Computed values

* CsIrS2 (P-3m1): DFT (PBEsol) calculated minimum direct energy gap 1.447 eV
* monoclinic Ga2 O5 Sr1 Zn1 (C2): DFT (PBEsol) calculated minimum direct energy gap 1.748 eV
* CaMgTe2 (R-3m): r2SCAN meta-GGA calculated minimum direct energy gap 3.068 eV
* rhombohedral Al2 As1 In3 Sb4 (R3m), at a pressure of 0.5 GPa: HSE12 calculated minimum direct energy gap 0.568 eV
* tetragonal SiC (silicon carbide) (P4₂/mnm), uniaxial strain ∥ [100]: -1%: GW (G₀W₀@r2SCAN) calculated minimum direct energy gap 3.932 eV [measured: unstrained SiC (cubic, F-43m): smallest direct gap 6.0 eV (300 K)]
* 1T-hafnium diselenide (P3̄m1), ε_biax = -1.2% in the (0001) plane: r2SCAN0 calculated minimum direct energy gap 3.108 eV [measured: unstrained HfSe2 (1T, P-3m1): smallest direct gap 2.02 eV (reflectivity)]
* rhombohedral Mg1 S3 Se2 Zn4 (R3m), uniaxial strain ∥ [11̄00]: +3.6%: OFR2 calculated minimum direct energy gap 1.620 eV
* monoclinic Br3 Cl1 P4 Se4 (Cm): TASK calculated minimum direct energy gap 1.184 eV
* orthorhombic Ge1 Si5 (Imm2): PBE0-1/3 calculated minimum direct energy gap 2.784 eV
* monoclinic I4 Rb1 S1 Ta1 (C2), same cell size and shape as RbTaSBr₄: r2SCAN+D3(BJ) calculated minimum direct energy gap 1.076 eV
* full-Heusler TaFe2Al (Fm-3m): HSE06 hybrid DFT calculated minimum direct energy gap 1.817 eV
* monoclinic Ca6 S5 Se1 (C2/m): r2SCAN meta-GGA calculated minimum direct energy gap 3.340 eV